Calculated properties

[MS-PBEl] Sn3Ge3Si5C (space group Cm) (remark: doubtful: it includes the strain energy of another functional's geometry): mixing enthalpy with respect to Cm Sn6Si5C and Cm Ge6Si5C = 1.329 meV atom⁻¹
[GGA-PBEsol] ErH3O3 (space group P63/m), (0001) surface, 3.5 Å film (remark: not the ground state): height difference between the highest and lowest nuclei in the film = 4.030 Å, shortest interatomic distance d_min = 0.967 Å
[HSE06] Ca2NH (space group R-3m), (11-20) slab, film thickness 10.6 Å: E_vac − E_VBM = 3.30 eV
[r²SCAN+rVV10] LaCrOSe2 (space group C2/m), (010) slab, film thickness 3.9 Å (remark: doubtful: it includes the strain energy of another functional's geometry): E_surf = 0.82 J/m2
[HISS] La3RhNi2Sn3 (space group P-62m), (10-10) slab, film thickness 6.4 Å: computed band gap = 0.00 eV
[HISS] BaZnCO3F2 (space group P6_3/m): computed max. energy gap near EF = 8.293 eV, computed HOMO-LUMO gap = 8.293 eV
[r²SCAN] LaPdAuIn (space group R3m): volume per atom = 23.2 Å³ per atom
[HSE06] ScS (space group P6_3/mmc) (remark: doubtful: it includes the strain energy of another functional's geometry): E_form = -2.05 eV atom⁻¹; vs experiment: ScS (Fm-3m): formation enthalpy = -413 kJ/mol (powder, 298 K, mass-loss Knudsen effusion)